Computed values

## Na2Te (space group Fm-3m)
PBE results
mean atomic volume: 32.7 Å^3/atom
experimental value: volume 32.42 Å³/atom (diffraction)